Computed values

SiO2 (I41/amd), -0.8% uniaxial strain along [100] by non-SCC DFTB (tight binding) => E_strain 0.872 meV/atom, tension-positive uniaxial stress -4.283 GPa
PNbS4 (#82), +1% biaxial strain in the (001) plane by GGA-PBEsol => atomic volume 24.8 Å³ per atom
In2BiBr (#44), +2.25% biaxial strain in the (001) plane by PET-OMat-S (machine-learned potential) (remark: doubtful: it relaxed to a cell whose proportions differ from the given one's by over 8%) => atomic volume 33.2 Å³ per atom
PbSnSeTe (P4/mmm) by GGA-PBEsol => cell length a 4.406 Å, cell parameter along the c axis 6.199 Å, mass density 7.346 g/cm³, mean distance to the closest neighbouring atom 3.100 Å, d_min(Sn–first shell) 3.100 Å, distance from Sn to its farthest first-shell neighbor 3.116 Å
B1 strontia by PBE+D3 => atomic volume 17.2 Å³ per atom; vs expt.: volume = 17.18 Å³/atom (diffraction)
MnFeNi2 (#44) by PET-OMat-S (machine-learned potential) => atomic volume 11.0 Å³ per atom
ordered HfS0.6Se1.4 (#8) by HSE06@PBE => calculated minimum direct energy gap 1.342 eV
elemental antimony (Sb) (#221), at 3 GPa by GGA-PBE => average band velocity magnitude at EF 16.20 10⁵ m/s